Computed values

rhombohedral ordered Hf0.5Zr0.5C in R-3m, (10-10) surface, film thickness 3.8 Å / PBEsol / electron affinity 3.25 eV
rhombohedral AlInO3 in R3c, (11-20) surface, film thickness 10.3 Å / PBEsol / electron affinity 4.80 eV
3R-molybdenum ditelluride, isolated sheet, 1-layer slab / r2SCAN / electron affinity 3.83 eV [measured: MoTe2 (P63/mmc): electron affinity 4.14 eV (film, 5.6 nm, UPS valence edge combined with the Tauc gap)]
tetragonal lanthanum vanadate in I41/amd, (100) surface, film thickness 7.5 Å / PBEsol / electron affinity 3.93 eV
ε-InSe in P-6m2, sheet, 2 layers / PBEsol+D3(BJ) / electron affinity 4.67 eV [measured: InSe (layered, R3m): electron affinity 4.45 eV (few layers)]
chalcopyrite zinc tin phosphide, (110) surface, film thickness 6.0 Å / rev-vdW-DF2 / electron affinity 5.21 eV [measured: ZnSnP2 (chalcopyrite, I-42d): electron affinity 4.25 eV]
tetragonal LiRbS in P4/nmm, (100) surface, film thickness 13.1 Å / PBE / electron affinity 1.53 eV
rutile TiO2 in P42/mnm, (110) surface, 6.4 Å film / PBEsol / electron affinity 4.99 eV [measured: TiO2 (rutile, P42/mnm): electron affinity 4 eV (single crystal, derived from Au barrier height, assuming effective mass 9 m0, Au Schottky barrier)]
rutile hafnium oxide, (001) surface, film thickness 8.0 Å / PBE0@PBE / electron affinity 1.30 eV [measured: HfO2 (phase not stated): electron affinity 2.7 eV]
tetragonal CsF4H2K in I422, (100) surface, film thickness 11.9 Å / PBE+D3(BJ) (remark: doubtful: the cells may differ in a second way, such as a distortion that only some of them made, so their differences needn't come from the stated change) / electron affinity 1.10 eV
cubic InN (indium nitride) in F-43m, (110) surface, film thickness 7.1 Å / PBEsol / electron affinity 4.69 eV [measured: InN (P63mc): electron affinity 5.8 eV]
orthorhombic N5Sc3Y2 in Immm, (010) surface, film thickness 9.4 Å / PBE / electron affinity 3.11 eV
rhombohedral CuInSe2 (copper indium diselenide) in R3m, (11-20) surface, film thickness 8.2 Å / LDA / electron affinity 4.79 eV [measured: CuInSe2 (chalcopyrite, I-42d): electron affinity 4.6 eV (p-type)]
LiNbO3-type ZnGeO3 in R3c, (11-20) surface, 5.1 Å film / PBE / electron affinity 5.33 eV
3R-MoSSe in R3m, isolated sheet, number of layers: 2 / LDA (remark: doubtful) / electron affinity 4.96 eV
rhombohedral GePb4SeTe4 in R3m, (11-20) surface, film thickness 8.8 Å / MS2 / electron affinity 3.95 eV
tetragonal ScTaO4 (scandium tantalate) in I41md, (110) surface, film thickness 7.1 Å / PBE / electron affinity 4.23 eV
rhombohedral PbSSeSn in R3m, (11-20) surface, film thickness 6.3 Å / PBEsol / electron affinity 4.00 eV
trigonal ordered ZnS0.5Se0.5 in P3m1, (11-20) surface, film thickness 5.9 Å / PBEsol+D3(BJ) / electron affinity 3.71 eV
Cu2S in P43212, (001) surface, 7.8 Å film / PBEsol / electron affinity 3.78 eV [measured: Cu2S (phase not stated): electron affinity 4.3 eV]
monoclinic AlBN2 in Cm, (010) surface, film thickness 8.2 Å / PBE / electron affinity 2.74 eV
MgZnSSe in P3m1, (11-20) surface, 4.0 Å film / LDA / electron affinity 3.64 eV
Cd2HgZn2S5 in R3m, (11-20) surface, 6.0 Å film / LDA / electron affinity 4.33 eV
monoclinic ordered SnS1.75Se0.25 in Cm, isolated sheet, 1-layer slab / PBE+D3(BJ) (remark: doubtful) / electron affinity 5.26 eV
CdI2-type hafnium diselenide, isolated sheet, 1-layer slab / LDA / electron affinity 5.25 eV
trigonal AlGaN3Sc in P3m1, (11-20) surface, film thickness 9.2 Å / HSEsol / electron affinity 2.99 eV
monoclinic Cl6LuY in C2, isolated sheet, number of layers: 4 / PBE+D3(BJ) / electron affinity 3.40 eV
Ge3Mg2O8, (100) slab, film thickness ~10 Å, plane indexed on the ordered lattice / HSE06@PBE / electron affinity 1.96 eV
orthorhombic ordered Na0.5Li0.5C in Imm2, (100) surface, film thickness 4.1 Å / PBEsol / electron affinity 0.80 eV
rhombohedral AlH6La in R-3m, (11-20) surface, film thickness 9.7 Å / PBEsol / electron affinity 3.25 eV
orthorhombic Ag2GeS3 in Cmc21, (010) surface, film thickness 6.9 Å / PBE / electron affinity 4.46 eV
rock-salt thallium bromide in Fm-3m, (110) surface, film thickness 18.6 Å / PBEsol / electron affinity 3.08 eV